Experimentally, PtS2 (P-3m1) has a band gap of 0.95 eV (layer-type structure). When PtS2 (space group Fd-3m) is calculated with r2SCAN0, the calculated band gap Eg is 2.88 eV.
We ran DFT (PBEsol) on SnRu2Ba (space group R-3m) and found that its calculated band gap Eg is 0.00 eV.
When Ga2ZnO4 spinel (-0.5% uniaxial strain along [111]) is calculated with r2SCAN+D3(BJ)-ATM, the calculated band gap Eg is 3.28 eV.
When Al3ZnY2 (space group P3m1) is calculated with r2SCAN+SOC, the calculated band gap Eg is 0.00 eV.
When Cu4Zr6TiSc (space group I4mm) (+2.4% biaxial strain in the (001) plane) is calculated with DFT-LDA, the calculated band gap Eg is 0.00 eV.
When SnPtCa (space group P4/nmm) is calculated with HSE12s, the calculated band gap Eg is 0.00 eV.
Experimentally, GaLiO2 (orthorhombic, Pna21) has a band gap of 5.6 eV. We ran GW (G0W0 from r2SCAN) on GaLiO2 (space group I4_1/amd) and found that its calculated band gap Eg is 5.82 eV.
We ran r2SCAN meta-GGA on Fe3Cu4Ga (space group P4/mmm) (on the lattice of Fe3Co4Ga) and found that its calculated band gap Eg is 0.00 eV.
When Al2MgSe4 (space group I-42m) (+3% biaxial strain in the (001) plane) is calculated with QSGW, the calculated band gap Eg is 3.93 eV.
We ran HSE06 hybrid DFT on Al2GaInN4 (space group I-42m) (-2.4% biaxial strain in the (001) plane) and found that its calculated band gap Eg is 3.21 eV.
When Al2In3P3As2 (space group R3m) is calculated with HSE06 hybrid DFT, the calculated band gap Eg is 1.44 eV.
We ran rVV10 on VNb3Se10 (space group Pm) and found that its calculated band gap Eg is 0.00 eV.
We ran HSE06 hybrid DFT on ZnCu2GeSe3Te (space group Cm) (remark: doubtful) and found that its calculated band gap Eg is 0.65 eV.
We ran HSEsol on SnCu4GeS6 (space group Cm) (+3% biaxial strain in the (100) plane, other dimensions held) and found that its calculated band gap Eg is 0.39 eV.
Experimentally, PtTe (R-3m) has a band gap of 0 eV (a metal, no gap). We ran rVV10 on PtTe (space group R-3m) and found that its calculated band gap Eg is 0.00 eV.
We ran DD-r2SCANH on PdTeO3 (space group P21/m) and found that its calculated band gap Eg is 2.29 eV.